PBE+U predicts that Cd2V3NiO8 (cadmium vanadium nickel oxide) [P-1] has a cell length a of 6.181 Å, a lattice parameter b of 6.191 Å and a cell length c of 6.219 Å.

r2SCAN meta-GGA gives intermetallic K3Bi2 [C2/c] (remark: doubtful: it includes the strain energy of another functional's geometry) an E_f of -0.47 eV per atom.

DFT-LDA gives intermetallic HfV [P-6m2] a DOS within ~0.2 eV of E_F of 1.570 states/eV per atom, a Fermi-surface average of v_F of 2.234 10⁵ m/s, a spin polarisation near the Fermi level of 31.18 % and a maximum site-projected spin moment of 0.776 μ_B.

DFT (PBE) predicts that CdGeN2 [P3m1] (+3% (0001) biaxial strain) has a mean atomic volume of 14.6 Å³ per atom.

DFT-LDA gives TaRe3S4Te4 [R3m] a mean atomic volume of 21.0 Å³ per atom.

DFT (PBE) predicts that an atomically thin sheet of Hf2TiSe6 (hafnium titanium selenide) (-1% in-plane uniaxial strain perpendicular to the shortest lattice vector) has a WF of 5.18 eV.

PBE+D3(BJ) predicts that Mo3ReS8 (molybdenum rhenium sulfide) [Pm] (+1.6% (001) biaxial strain) has a longest center-to-vertex distance in the Mo coordination polyhedron of 2.448 Å and an ε_⊥ (normal to the (001) plane) of -1.108 %.

LAK predicts that TaNbW5Mo [R3m] (remark: doubtful: it includes the strain energy of another functional's geometry) has an E_f of -0.04 eV per atom.

DFT (PBE) gives Sr4Al2PN [Amm2] a DOS within ~0.2 eV of E_F of 0.468 states/eV per atom.

PBE+D3(BJ) predicts that HfPtSe4 (hafnium platinum selenide) [P2/m] (uniaxially strained by +1% along [001]) has a ΔE vs. the undeformed cell of 0.425 meV/atom and an applied uniaxial stress (σ > 0 for tension) of 0.693 GPa.

rVV10 gives MoO3-II [P21/m] (+1.6% uniaxial strain along [010]) a cell length a of 3.929 Å, a lattice parameter b of 3.775 Å, a cell length c of 7.166 Å, a theoretical density of 4.627 g/cm^3, a nearest-neighbor distance averaged over all atoms of 1.782 Å and a shortest center-to-vertex distance in the Mo coordination polyhedron of 1.692 Å. In experiments on MoO3 (P21/m), a = 3.954, b = 3.687, c = 7.095 Å (on the paper's own axes). In experiments on unstrained MoO3 (orthorhombic, Pnma), the density is 4.69 g/cm³.

DFT (PBE) predicts that intermetallic TiPt [Pmma] (constrained to the TiAu lattice) has a DOS within ~0.2 eV of E_F of 1.356 states/eV per atom, a Fermi-surface average of v_F of 2.488 10⁵ m/s, an isotropically averaged Drude plasma energy of 4.126 eV and a mean ρ_0 × λ over crystal directions of 9.032 10⁻¹⁶ Ω m².

PBE+rVV10L gives Ba2TaZrO6 [P4/mmm] (at 2.5 GPa) a DOS within ~0.2 eV of E_F of 0.191 states/eV per atom.

WC gives HgS (mercury sulfide) [P6_3mc] a lowest optical-branch frequency at the BZ center (negative for an imaginary mode) of 18.48 1/cm.

SCAN gives TiSiO4 [Pmn2_1] a mean atomic volume of 9.1 Å³ per atom.

r2SCAN meta-GGA gives Al3NPAs [P3m1] (-1% biaxial strain in the (0001) plane) (remark: without LO-TO splitting) a maximum zone-center phonon frequency (no LO-TO splitting) of 693 1/cm.